ordered Ge0.25Si0.75 in R3m, #160, (11-20) slab, H-terminated 11.6 Å slab
functional: HSE06@PBE
ionization energy: 4.92 eV

Pb3Ge8C in Pm, #6
functional: LDA
density of states within about 0.4 eV of the Fermi level: 0.296 states/eV per atom

VAu4 in I4/m, #87, (110) slab, 13.8 Å slab
functional: PBE
work function: 4.88 eV

ordered Sc0.5In0.5N in C2/m, #12, (010) slab, 8.2 Å slab
functional: PET-OMat-S (machine-learned potential)
surface energy: 1.98 J/m2

Pt3Al in P4/mbm, #127
functional: PBEsol
lattice constant a: 5.452 Å
lattice constant c: 7.832 Å
lab value: a = 5.465, c = 7.804 Å (GaPt3 type, powder XRD with LaB6 standard)

diamond cubic Si in Fd-3m, #227, (111) slab, H-terminated 12.6 Å slab
functional: AM05
electron affinity: 3.74 eV

Hf4S5ClSe2 in P3m1, #156, middle impurity pair
functional: r²SCAN+D3(BJ)
interaction energy of the pair (negative for attraction): -0.011 eV

Sn2GeSiO8 in Cmm2, neutral O vacancy (site 3 of 4), 24-atom cell, from the pure elements
functional: PBE
formation energy: 3.40 eV